Compound & Space group & System & Theory & Remark & Result & experiment \\
\hline
LaAu$_3$Ge & Cm & (001) surface, top layer 2 Au, then Ge & r2SCAN & - & work function 4.49 eV & - \\
chalcopyrite CuGaS2 & I-42d & (101) surface, ending in S over Ga, S and Ga, from the bulk band edges & HSE06 & - & ionization energy 6.01 eV & - \\
Ba3Al2F12 & Pnnm & Ti on Al's site & r2SCAN with HSE06 band edges & - & emission width at 300 K (electron capture at charge +1) 0.84 eV & - \\
Cu2GaBS4 & I-4 & Sm on Cu's site, site 2c at 0 0.5 0.25, in the growth that favours it most & r2SCAN with HSE06 band edges & further charges may be stable & formation energy with Fermi level at valence band top (charge +2) 1.54 eV; formation energy with Fermi level at valence band top (charge +1) 3.21 eV; formation energy with Fermi level at valence band top (charge 0) 4.86 eV; formation energy with Fermi level at valence band top (charge -1) 7.35 eV; formation energy with Fermi level at valence band top (charge -2) 9.69 eV; formation energy with Fermi level at valence band top (charge -3) 12.51 eV & - \\
La$_4$PSe$_3$ & Cmmm & (110) surface, top layer 2 Se, then 2 La and, on the other side, top layer 2 La, then PSe & r2SCAN+rVV10 & - & mean surface energy 1.45 J/m²; mean tensile surface stress averaged over directions -0.2 N/m & - \\
TmFeO3 & Pnma & (001) surface, ending in 2 O over O, from the bulk band edges & HSE06 & 4f levels left out & ionization energy 6.64 eV & - \\
LuVO$_3$ perovskite & - & (100) surface, top layer 2 O, then Lu & r2SCAN+U & - & tensile surface stress averaged over directions 0.2 N/m & - \\
ordered Mg$_{0.75}$Zn$_{0.25}$O & Cmmm & V$_\text{O}$ center, site multiplicity 4, Wyckoff letter h, frac. coords 0.25 0 0.5 & r2SCAN with HSE06 band edges & further charges may be stable & unpaired electrons (charge +2) 0.00; unpaired electrons (charge +1) 1; unpaired electrons (charge 0) 0.00 & - \\
CoPt$_2$ & I4/mmm & (001) surface, top layer Pt, then Co & r2SCAN & - & tensile surface stress averaged over directions 2.1 N/m & - \\
Ag$_2$HgGeTe$_2$S$_2$ & C2 & (100) surface, top layer Ag, then Te, from the bulk band edges & HSE06 & - & ionization energy 5.21 eV & - \\
zirconium molybdate (ZrMo$_2$O$_8$) & C2/m & - & r2SCAN+rVV10 & - & volume 14.3 Å³/atom & ZrMo2O8 (C2/c): volume = 13.00 Å³/atom (diffraction) \\
ordered SrSe$_{0.2}$S$_{0.8}$ & C2/m & N$_\text{S}$ center, Wyckoff site 4i, x = 0.2, y = 0, z = 0.3 & r2SCAN+rVV10 with HSE06 band edges & further charges may be stable & zero phonon line (hole capture at charge -1) 1.65 eV; relaxation energy (hole capture at charge -1) 0.73 eV; mean phonon energy (hole capture at charge -1) 21 meV; lower bound on the Huang Rhys factor (hole capture at charge -1) 34.9; classical barrier to nonradiative capture (hole capture at charge -1) 0.29 eV; emission peak if radiative (hole capture at charge -1) 0.92 eV & - \\
TiO2-II & Pbcn & N on O's site & r2SCAN with HSE06 band edges & further charges may be stable & unpaired electrons (charge +3) 2; unpaired electrons (charge +1) 0.00; unpaired electrons (charge -1) 0.00 & - \\
Rb$_3$W$_2$Cl$_9$ & P6$_3$/mmc & (10$\bar{1}$0) surface, top layer half a plane of RbCl, then 2 Cl & r2SCAN+U+rVV10 & - & computed gap at face 3.85 eV & - \\
Co$_3$Si & P6$_3$/mmc & (0001) surface, top layer Co$_3$Si, then Co$_3$Si & r2SCAN & - & tensile surface stress averaged over directions 2.5 N/m & - \\
VMo$_2$S$_4$ & C2/m & (100) surface, top layer half a plane of V, then S & r2SCAN & - & outer atoms move out from slab middle (V) -0.31 Å & - \\
Sr2PdCuGa4 & Amm2 & (001) surface, ending in Sr over 2 Ga and Pd & r2SCAN & - & work function 2.15 eV & - \\
CaFe$_{0.75}$Ni$_{0.25}$Si$_2$O$_6$ & C2/c & configurationally random alloy & r2SCAN+U & - & formation energy -2.92 eV/atom & - \\
MnNb3Se6 & P6322 & (10-10) surface, ending in half a plane of Nb2Se4 over MnNb2Se4 & r2SCAN & - & outer atoms move out from slab middle (Se) 0.03 Å; outer atoms move out from slab middle (Nb) -0.41 Å & - \\
KBH4 & P42/nmc & Ca on K's site & HSE06 & further charges may be stable & transition level above valence band (+1/0) 6.74 eV; transition level below conduction band (+1/0) 0.66 eV & - \\
W$_2$O$_3$(PO$_4$)$_2$ & Pnma & Cl$_\text{O}$ center, Wyckoff site 4c, atomic coordinates 0.49, 0.25, 0.11 & r2SCAN with HSE06 band edges & further charges may be stable & transition level above valence band (+1/0) 3.14 eV; transition level below conduction band (+1/0) 0.82 eV & - \\
Sr$_3$Si$_2$As$_4$ & C2/c & (11$\bar{1}$) surface, top layer SrAs, then Sr & r2SCAN+rVV10 & - & tensile surface stress averaged over directions 0.2 N/m & - \\
CuNiS$_2$ & Cmc2$_1$ & (010) surface, top layer S, then Ni & r2SCAN & - & outer atoms move out from slab middle (S) -0.06 Å & - \\
HoBi$_2$O$_4$Br & P4/mmm & (102) surface, top layer O, then O and Bi & r2SCAN & 4f levels left out & tensile surface stress averaged over directions 1.0 N/m & - \\